Calculated properties

TM gives K2HfH6 [P-62m, #189] (+1.5% biaxial strain in the (0001) plane) a theoretical electronic band gap of 3.98 eV.
TM gives PbSn [Pmna, #53] a theoretical electronic band gap of 0.00 eV.
r²SCAN gives InAl4AsSb4 [R3m] (on the lattice of InGa4AsSb4) a theoretical electronic band gap of 0.32 eV.
r²SCAN predicts that Cu2Au2Ag [C2/c, #15] has a theoretical electronic band gap of 0.00 eV.
GW (G₀W₀@LDA) predicts that cubic CsCdCl3 [Pm-3m] has a theoretical electronic band gap of 3.58 eV. In experiments on CsCdCl3 (P63/mmc), the optical gap is 4.75 eV (optical absorption).
HSEsol gives MoRu3Si2 [P4/mmm, #123] a theoretical electronic band gap of 0.00 eV.
r2SCAN+rVV10 predicts that W2Sn2SSe7 [P3m1, #156] has a theoretical electronic band gap of 0.00 eV.
HSE03 gives InAlPSb [Pmm2] (at 6 GPa) a theoretical electronic band gap of 0.80 eV.